We ran TPSS on Zn5S4Te (space group Cm) and found that its calculated widest band gap in the vicinity of the Fermi level is 0.377 eV and its calculated HOMO-LUMO energy gap ΔE_HL is 0.377 eV.

When a zinc-for-boron substitution in BN (space group F-43m) (6.25% Zn substitution) is calculated with PBE, the calculated widest band gap in the vicinity of the Fermi level is 4.135 eV and the calculated HOMO-LUMO energy gap ΔE_HL is 0.000 eV. Experiment gives undoped BN (zincblende, F-43m) a band gap of 6.4 eV (300 K).

We ran r2SCAN on a two-dimensional structure of In₂Ga₄SeS₅ and found that its calculated widest band gap in the vicinity of the Fermi level is 2.093 eV and its calculated HOMO-LUMO energy gap ΔE_HL is 2.093 eV.

We ran HSE06 on Ge_Al in 2H-AlN (sublattice concentration 1/18) and found that its calculated widest band gap in the vicinity of the Fermi level is 3.646 eV, its calculated HOMO-LUMO energy gap ΔE_HL is 0.670 eV, its net μ_spin per cell is 0.981 μ_B and its maximum local spin moment is 0.220 μ_B. Experimentally, undoped AlN (wurtzite, P63mc) has a band gap of 5.9 eV (300 K).

We ran PBEsol on Ti₂Si₃C₅ (space group P3m1, no. 156) and found that its calculated widest band gap in the vicinity of the Fermi level is 1.176 eV and its calculated HOMO-LUMO energy gap ΔE_HL is 1.176 eV.

When Si_Ge⁰ in Ge₃Si₃N₈ (space group P6̄, no. 174) (cell size N_atoms = 28) is calculated with HSE06, the calculated widest band gap in the vicinity of the Fermi level is 5.089 eV and the calculated HOMO-LUMO energy gap ΔE_HL is 5.089 eV.

When F substituting for O in ZnCr2O4 (space group I41/amd) (1 in 16) is calculated with r²SCAN+rVV10, the calculated widest band gap in the vicinity of the Fermi level is 1.606 eV and the calculated HOMO-LUMO energy gap ΔE_HL is 0.000 eV.

We ran PBE on Y_Zr in ZrHfO₄ (space group P4̄m2, no. 115) (dopant: Y, 25%) and found that its calculated widest band gap in the vicinity of the Fermi level is 4.418 eV and its calculated HOMO-LUMO energy gap ΔE_HL is 0.000 eV.

When Cdᵢ⁰ in CdZnSSe (space group Pmm2, no. 25) (cell size N_atoms = 32) is calculated with PBE, the calculated widest band gap in the vicinity of the Fermi level is 0.761 eV and the calculated HOMO-LUMO energy gap ΔE_HL is 0.761 eV. Experimentally, Cd0.5Zn0.5S0.5Se0.5 (wurtzite, P63mc) has a band gap of 2.45 eV (film, 300 K, optical transmission).

We ran r²SCAN+rVV10 on Sb_Pt in SnPtS₃Se (space group P3m1, no. 156) (-0.8% biaxial strain in the (0001) plane (indexed on the ordered cell), 25% Sb doping) and found that its calculated widest band gap in the vicinity of the Fermi level is 0.513 eV and its calculated HOMO-LUMO energy gap ΔE_HL is 0.000 eV.

We ran LDA on K₃SbTe₄ (space group I4̄3m, no. 217) and found that its calculated widest band gap in the vicinity of the Fermi level is 1.079 eV and its calculated HOMO-LUMO energy gap ΔE_HL is 0.095 eV.

When vacancy-ordered double perovskite Rb₂SnCl₆ (space group Fm3̄m, no. 225) is calculated with HSE06@PBE, the calculated widest band gap in the vicinity of the Fermi level is 3.847 eV and the calculated HOMO-LUMO energy gap ΔE_HL is 3.847 eV. Experiment gives it an optical gap of 4.42 eV (powder, diffuse reflectance).

We ran PBEsol on Al₃As₂Sb (space group I4̄m2, no. 119) and found that its calculated widest band gap in the vicinity of the Fermi level is 1.085 eV and its calculated HOMO-LUMO energy gap ΔE_HL is 1.085 eV.

We ran vdW-DF-cx on Pd substituting for Zr (site 1 of 2) in HfZr3O8 (space group Immm) (1 in 6) and found that its calculated widest band gap in the vicinity of the Fermi level is 1.603 eV and its calculated HOMO-LUMO energy gap ΔE_HL is 0.738 eV.

We ran PBE0@PBE on Ge₃Si (space group C2/m, no. 12) and found that its calculated widest band gap in the vicinity of the Fermi level is 1.653 eV and its calculated HOMO-LUMO energy gap ΔE_HL is 1.653 eV.

We ran LDA on Pb₃ZrTi₂O₉ (space group P4mm, no. 99) and found that its calculated widest band gap in the vicinity of the Fermi level is 1.762 eV and its calculated HOMO-LUMO energy gap ΔE_HL is 1.762 eV.

When zinc-blende AlAs (space group F-43m) is calculated with HSE06@PBE, the calculated widest band gap in the vicinity of the Fermi level is 2.095 eV and the calculated HOMO-LUMO energy gap ΔE_HL is 2.095 eV. Measurements on it find a band gap of 2.17 eV (300 K, indirect).

When O_N (site 3 of 4) in Sc₅InN₆ (space group P2/m, no. 10) (sublattice concentration 1/12) is calculated with PBE, the calculated widest band gap in the vicinity of the Fermi level is 0.695 eV and the calculated HOMO-LUMO energy gap ΔE_HL is 0.000 eV.

We ran PBE+D3(BJ) on V_Li⁰ in Ag₂LiCl₂Br (space group P3m1, no. 156) (cell size N_atoms = 24) and found that its calculated widest band gap in the vicinity of the Fermi level is 1.844 eV and its calculated HOMO-LUMO energy gap ΔE_HL is 0.000 eV.

When Se substituting for Cl in Li2ZnCl4 (space group I41/amd) (1 in 16) is calculated with PBE0 (remark: doubtful), the calculated widest band gap in the vicinity of the Fermi level is 3.300 eV, the net μ_spin per cell is 1 μ_B and the maximum local spin moment is 0.535 μ_B.

We ran PBEsol on a neutral P interstitial in GaP (space group R-3m) (28-atom cell) and found that its calculated widest band gap in the vicinity of the Fermi level is 0.228 eV and its calculated HOMO-LUMO energy gap ΔE_HL is 0.000 eV. In experiments on undoped GaP (phase not stated), the band gap is 2.26 eV (near room temperature).

When a neutral Cd vacancy (site 1 of 2) in PbCd2Zn3Se6 (space group Cm) (36-atom cell) is calculated with HSE06, the calculated widest band gap in the vicinity of the Fermi level is 1.298 eV, the calculated HOMO-LUMO energy gap ΔE_HL is 0.400 eV, the net μ_spin per cell is 2 μ_B and the maximum local spin moment is 0.192 μ_B.

We ran AM05 on K3BaSe2Cl (space group P4/mmm) and found that its calculated widest band gap in the vicinity of the Fermi level is 1.227 eV and its calculated HOMO-LUMO energy gap ΔE_HL is 1.227 eV.

When V_Pb⁰ in PbS₂ (space group I4/mcm, no. 140) (cell size N_atoms = 24) is calculated with LDA, the calculated widest band gap in the vicinity of the Fermi level is 0.281 eV and the calculated HOMO-LUMO energy gap ΔE_HL is 0.000 eV.